formula, space group, case, method, V/N [A^3/atom], lab value
TlFeO(CO3), "Pbcm, #57", -, r²SCAN+U, 13.8, -
NbSi, "Pnma, #62", treated as non-magnetic, DFT (r2SCAN), 15.4, -
CaMnHf2Se6, P-1, -, DFT (r2SCAN), 26.5, -
TaCr2AlC2, P63/mmc, -, DFT (r2SCAN), 11.8, -
Ca2MnOsO6, P21/c, -, r²SCAN+U, 11.4, -
MnFeSe2I, "P-1, #2", -, r²SCAN+rVV10, 24.6, -
TmFePt6, "P4/mmm, #123", -, DFT (r2SCAN), 15.7, -
BaLa2Ga2As4, "P2_1/c, #14", -, DFT (r2SCAN), 27.9, -
Ru2OsO6, "P4_2/mnm, #136", -, DFT (r2SCAN), 10.6, -
MgBeH4, "I4_1/a, #88", -, DFT (r2SCAN), 7.5, -
Ru3O4, "P2_1/c, #14", -, DFT (r2SCAN), 10.9, -
Sn2Si, "Imm2, #44", -, DFT (r2SCAN), 29.7, -
YAgTa2Te6, P-1, -, r²SCAN+rVV10, 28.4, -
Nb7Fe6B8, "P6/m, #175", -, DFT (r2SCAN), 10.9, -
Hg4SiO4, P1, -, r²SCAN+rVV10, 17.3, -
Mg19C3N7S2I, "P6_3/mmc, #194", -, DFT (r2SCAN), 14.7, -
Y3MgSn2, P21/m, -, DFT (r2SCAN), 27.4, -
Ba2CaRuSb3, "Cmcm, #63", -, DFT (r2SCAN), 33.6, -
Ba4GeC3, "C2/m, #12", -, DFT (r2SCAN), 30.5, -
Ni(BF4)F2, "R-3m, #166", -, r²SCAN+U, 10.3, -
NbMn2Ga5, P4/mmm, -, DFT (r2SCAN), 14.7, -
ScIrH3, "P4/mbm, #127", -, DFT (r2SCAN), 8.9, -
Fe2GeO5, "C2/c, #15", -, DFT (r2SCAN), 10.0, -
zinc chromite (ZnCr2O4), "Fd-3m, #227", -, r²SCAN+U, 10.3, "volume 10.32 Å³/atom (298 K, diffraction)"